Calculated properties

| Crystal | Symmetry | Case | Functional | Remark | Result | expt. |
|---|---|---|---|---|---|---|
| rhombohedral Li4BaAs2 | R-3m | - | SevenNet-0+D3(BJ) (machine-learned potential) | - | G_Hill 24.04 GPa; E_Hill 59.80 GPa; C11 88.69 GPa; C12 28.19 GPa; C13 15.36 GPa; C33 62.79 GPa | - |
| TiGeSi | Imm2 | - | HSE06 hybrid DFT | - | theoretical energy band gap 0.00 eV | - |
| trigonal Cd4S2SeTe | P3m1 | - | DFT (PBEsol) | - | V/N 27.8 Å^3/atom | - |
| orthorhombic Ti5Cu | Cmmm | on the lattice of V5Cu | MGGAC | - | electronic density of states near the Fermi level (within about 0.2 eV) 1.435 states/eV per atom | - |
| tetragonal ordered Zr0.5Ti0.5O2 | I-4m2 | - | RPA@r²SCAN | - | formation energy -3.37 eV atom⁻¹ | ZrTiO4 (alloy, Pbcn): formation enthalpy = -2024 kJ/mol (298.15 K, oxide-melt solution calorimetry) |
| LiAu | P4/mmm | 3 + 3 superlattice | AM05 | - | V/N 16.4 Å^3/atom | - |
| orthorhombic LaSeCl | Pnma | - | DFT (PBEsol) | without LO-TO splitting | highest Γ-point phonon frequency 236 cm-1 | - |
| rhombohedral PdCo3GeSi3 | R3 | - | r2SCAN meta-GGA | - | V/N 11.8 Å^3/atom | - |
| BaSrHf3O8 | Cm | - | r2SCAN meta-GGA | - | me* 0.76 m_0 | - |
| trigonal CaV2PdO8 | P-3 | on the lattice of BaV2PdO8 | DFT (PBEsol) | - | theoretical min. direct gap 1.939 eV | - |
| tetragonal Li2HgPbO4 | I-42m | - | r2SCAN meta-GGA | doubtful: it relaxed to a cell whose proportions differ from the given one's by over 8% | me* 0.21 m_0 | - |
| cubic ScMoCr4 | F-43m | - | OFR2 | - | theoretical energy band gap 0.00 eV | - |
| tetragonal LaHf2Ga2 | I4/mmm | - | DFT (PBEsol) | - | formation energy -0.38 eV atom⁻¹ | - |
| rhombohedral SrAlB2O6 | R-3 | - | r2SCAN meta-GGA | - | electronic density of states near the Fermi level (within about 0.2 eV) 0.780 states/eV per atom | - |
| Ba2V3O9 | P21 | +1% biaxial strain in the (001) plane | HSE12 | - | total magnetic moment per atom 0.07 Bohr magnetons per atom | - |
| L12 PtCo3 | - | - | r2SCAN meta-GGA | - | formation energy -0.11 eV atom⁻¹ | - |